Formula; Symmetry; Case; Functional; Remark; Result; observed
GaAl3B2N6; #156; under 12 GPa pressure; GGA-PBEsol; -; "lattice constant a 2.906 Å; lattice parameter c 14.28 Å; density ρ 4.075 g/cc; average nearest-neighbor distance ⟨d_NN⟩ 1.703 Å; shortest Al–X distance (X in the first shell) 1.808 Å; distance from Al to its farthest first-shell neighbor 1.864 Å"; -
CoNi3Al4; #123; (001) biaxial strain, ε = +1.5%; GGA-PBEsol; -; "lattice constant a 4.099 Å; lattice parameter c 5.595 Å; density ρ 6.056 g/cc; average nearest-neighbor distance ⟨d_NN⟩ 2.479 Å; shortest Co–X distance (X in the first shell) 2.476 Å; distance from Co to its farthest first-shell neighbor 2.476 Å"; -
KYGa2Sb2; #25; under 3 GPa pressure; GGA-PBE; -; "lattice constant a 3.979 Å; unit cell dimension b 4.248 Å; lattice parameter c 9.480 Å; density ρ 5.295 g/cc; average nearest-neighbor distance ⟨d_NN⟩ 2.850 Å"; -
MnFeCo3Ni3; #115; under 3 GPa pressure; GGA-PBEsol; -; "lattice constant a 3.494 Å; lattice parameter c 6.843 Å; density ρ 9.215 g/cc; average nearest-neighbor distance ⟨d_NN⟩ 2.434 Å; shortest Fe–X distance (X in the first shell) 2.422 Å; distance from Fe to its farthest first-shell neighbor 2.471 Å"; -
Y2Ga2AlInN6; P1; -; GGA-PBE; -; "lattice constant a 6.050 Å; unit cell dimension b 8.050 Å; lattice parameter c 8.056 Å; density ρ 5.345 g/cc; average nearest-neighbor distance ⟨d_NN⟩ 2.011 Å; shortest Ga–X distance (X in the first shell) 1.935 Å"; -
ScFe2P2; #129; -; GGA-PBE; -; "lattice constant a 3.836 Å; lattice parameter c 8.881 Å"; -
beta-Si3N4; #176; -; GGA-PBE; -; "lattice constant a 7.664 Å; lattice parameter c 2.926 Å; density ρ 3.130 g/cc; average nearest-neighbor distance ⟨d_NN⟩ 1.745 Å"; a = 7.606, c = 2.909 Å (β), density = 3.2 g/cm³ (β, whisker)
baddeleyite-type TiO2; -; (010) biaxial strain, ε = -0.5%; GGA-PBEsol; -; "lattice constant a 4.763 Å; unit cell dimension b 4.890 Å; lattice parameter c 4.980 Å; density ρ 4.645 g/cc; average nearest-neighbor distance ⟨d_NN⟩ 1.921 Å; shortest Ti–X distance (X in the first shell) 1.880 Å"; unstrained TiO2 (akaogiite, P21/c): density = 4.72 g/cm³
dolomite-type CaB2SnO6; -; under 16 GPa pressure; GGA-PBE; -; "lattice constant a 4.813 Å; lattice parameter c 15.19 Å; density ρ 4.519 g/cc; average nearest-neighbor distance ⟨d_NN⟩ 1.525 Å; shortest Ca–X distance (X in the first shell) 2.268 Å; distance from Ca to its farthest first-shell neighbor 2.268 Å"; "CaB2SnO6 (R-3) at ambient pressure: a = 4.86, c = 15.95 Å; CaB2SnO6 (nordenskiöldine, dolomite type, R-3) at ambient pressure: density = 4.22 g/cm³ (calculated from X-ray cell)"
IrNi2Cu; #47; -; GGA-PBE; -; "lattice constant a 2.612 Å; unit cell dimension b 3.616 Å; lattice parameter c 5.154 Å; density ρ 12.73 g/cc; average nearest-neighbor distance ⟨d_NN⟩ 2.568 Å"; -
PtCoO2; #166; +1% [0001] uniaxial strain; GGA-PBEsol; -; "lattice constant a 2.798 Å; lattice parameter c 17.91 Å; density ρ 11.74 g/cc; average nearest-neighbor distance ⟨d_NN⟩ 1.918 Å; shortest Pt–X distance (X in the first shell) 2.004 Å; distance from Pt to its farthest first-shell neighbor 2.004 Å"; unstrained PtCoO2 (delafossite, R-3m): a = 2.82, c = 17.8 Å
LuAuGe; #186; +1.5% [11-20] uniaxial strain; GGA-PBE; -; "lattice constant a 4.437 Å; lattice parameter c 7.153 Å; density ρ 11.97 g/cc; average nearest-neighbor distance ⟨d_NN⟩ 2.749 Å; shortest Au–X distance (X in the first shell) 2.653 Å; distance from Au to its farthest first-shell neighbor 2.953 Å"; unstrained LuAuGe (P63mc): a = 4.377, c = 7.117 Å (single crystal, 295 K, single-crystal X-ray diffraction)
CuAu-ordered GaInSb2; #115; under 4 GPa pressure; GGA-PBE; -; "lattice constant a 4.408 Å; lattice parameter c 6.261 Å; density ρ 5.841 g/cc; average nearest-neighbor distance ⟨d_NN⟩ 2.674 Å; average of the 4 shortest interatomic distances from the In site 2.767 Å"; -
SiPBr; #46; +3% [001] uniaxial strain; PBE+D3(BJ); -; "lattice constant a 5.761 Å; unit cell dimension b 4.782 Å; lattice parameter c 11.55 Å; density ρ 2.902 g/cc; average nearest-neighbor distance ⟨d_NN⟩ 2.267 Å; shortest P–X distance (X in the first shell) 2.156 Å"; -
SiGe5P8; #6; -; r²SCAN; -; "lattice constant a 9.845 Å; unit cell dimension b 3.749 Å; lattice parameter c 9.892 Å; density ρ 3.332 g/cc; average nearest-neighbor distance ⟨d_NN⟩ 2.297 Å; interaxial angle β in the conventional cell 119.3 deg"; -
Nb2Mo2CN3; #10; +2% [010] uniaxial strain; GGA-PBE; -; "lattice constant a 5.097 Å; unit cell dimension b 3.019 Å; lattice parameter c 5.487 Å; density ρ 8.491 g/cc; average nearest-neighbor distance ⟨d_NN⟩ 2.182 Å; shortest C–X distance (X in the first shell) 2.180 Å"; -
WCrAs2Cl2; #187; -; PBE+D3(BJ); -; "lattice constant a 2.974 Å; lattice parameter c 13.38 Å; density ρ 7.397 g/cc; average nearest-neighbor distance ⟨d_NN⟩ 2.505 Å"; -
ZrSiS; #129; -; GGA-PBE; -; "lattice constant a 3.551 Å; lattice parameter c 8.149 Å; density ρ 4.891 g/cc; average nearest-neighbor distance ⟨d_NN⟩ 2.613 Å"; a = 3.544 Å (tetragonal), density = 4.91 g/cm³ (tetragonal, directly measured density)
PtFe; #166; -; GGA-PBEsol; not the ground state; "lattice constant a 2.684 Å; lattice parameter c 25.72 Å; density ρ 15.58 g/cc; average nearest-neighbor distance ⟨d_NN⟩ 2.555 Å; shortest Pt–X distance (X in the first shell) 2.600 Å; distance from Pt to its farthest first-shell neighbor 2.876 Å"; PtFe (P4/mmm): density = 15.5 g/cm³ (equiatomic permanent-magnet alloy)
NbMoS4; #187; (0001) biaxial strain, ε = +3%; PBE+D3(BJ); -; "lattice constant a 3.323 Å; lattice parameter c 11.89 Å; density ρ 4.633 g/cc; average nearest-neighbor distance ⟨d_NN⟩ 2.456 Å; shortest Mo–X distance (X in the first shell) 2.441 Å; distance from Mo to its farthest first-shell neighbor 2.441 Å"; -
SnGeSi2O8; #5; (100) biaxial strain, ε = -2.4%; GGA-PBE; -; "lattice constant a 7.365 Å; unit cell dimension b 7.092 Å; lattice parameter c 7.181 Å; density ρ 3.325 g/cc; average nearest-neighbor distance ⟨d_NN⟩ 1.674 Å; shortest Si–X distance (X in the first shell) 1.636 Å"; -
rock-salt GeSe; Fm-3m; -; GGA-PBEsol; -; "lattice constant a 5.556 Å; density ρ 5.870 g/cc; average nearest-neighbor distance ⟨d_NN⟩ 2.778 Å"; "a = 5.73 Å (high-temperature cubic B1); GeSe (orthorhombic, Pnma): density = 5.52 g/cm³"
HfVSe4; -; freestanding sheet, uniaxial Δa/a_0 = -1%, with a the shortest lattice vector; GGA-PBEsol; -; "lattice constant a 3.478 Å; unit cell dimension b 6.113 Å; average nearest-neighbor distance ⟨d_NN⟩ 2.536 Å; thickness excluding van der Waals radii 3.241 Å; shortest Hf–X distance (X in the first shell) 2.622 Å; distance from Hf to its farthest first-shell neighbor 2.631 Å"; -
Ru2Co3Au3; P4mm; -; GGA-PBEsol; -; "lattice constant a 3.864 Å; lattice parameter c 7.392 Å; density ρ 14.59 g/cc; average nearest-neighbor distance ⟨d_NN⟩ 2.556 Å; shortest Co–X distance (X in the first shell) 2.457 Å; distance from Co to its farthest first-shell neighbor 2.776 Å"; -
Ag2In2Sn; Cm; +1% biaxial strain in the (100) plane; GGA-PBEsol; -; "lattice constant a 9.788 Å; unit cell dimension b 4.332 Å; lattice parameter c 6.827 Å; density ρ 8.759 g/cc; average nearest-neighbor distance ⟨d_NN⟩ 2.987 Å; shortest In–X distance (X in the first shell) 2.952 Å"; -
La2Mn7As4; #31; -; GGA-PBE; -; "lattice constant a 3.869 Å; unit cell dimension b 9.968 Å; lattice parameter c 11.25 Å"; -
WC-type NbN; P-6m2; -1% uniaxial strain along [0001]; LDA; -; "lattice constant a 2.925 Å; lattice parameter c 2.811 Å; density ρ 8.524 g/cc; average nearest-neighbor distance ⟨d_NN⟩ 2.197 Å; shortest Nb–X distance (X in the first shell) 2.197 Å; distance from Nb to its farthest first-shell neighbor 2.197 Å"; "unstrained NbN (WC type, P-6m2): a = 2.95, c = 2.772 Å (N-deficient, NbN0.80-NbN0.90); unstrained NbN (phase not stated): density = 8470 kg/m³"
PtMoS4; P2/m; at 2 GPa; rev-vdW-DF2; -; "lattice constant a 5.073 Å; unit cell dimension b 3.382 Å; lattice parameter c 6.225 Å; density ρ 6.521 g/cc; average nearest-neighbor distance ⟨d_NN⟩ 2.407 Å; shortest Mo–X distance (X in the first shell) 2.398 Å"; -
Ga3Al3Sb3Bi2As; Cm; at 6 GPa; GGA-PBE; -; "lattice constant a 7.340 Å; unit cell dimension b 12.72 Å; lattice parameter c 7.335 Å; density ρ 5.902 g/cc; average nearest-neighbor distance ⟨d_NN⟩ 2.537 Å; shortest Al–X distance (X in the first shell) 2.421 Å"; -
Ba2SrTi3O9; #65; under 8 GPa pressure; r²SCAN; -; "lattice constant a 5.544 Å; unit cell dimension b 16.61 Å; lattice parameter c 3.916 Å; density ρ 5.984 g/cc; average nearest-neighbor distance ⟨d_NN⟩ 2.114 Å; shortest Ti–X distance (X in the first shell) 1.946 Å"; -
Sr2TiSnO6; P4/mmm; -; GGA-PBEsol; -; "lattice constant a 3.985 Å; lattice parameter c 7.939 Å; density ρ 5.767 g/cc; average nearest-neighbor distance ⟨d_NN⟩ 2.124 Å"; -
CoIn3; #136; -; GGA-PBEsol; -; "lattice constant a 6.759 Å; lattice parameter c 6.999 Å; density ρ 8.381 g/cc; average nearest-neighbor distance ⟨d_NN⟩ 2.580 Å"; a = 6.828, c = 7.091 Å (single crystal, single-crystal XRD)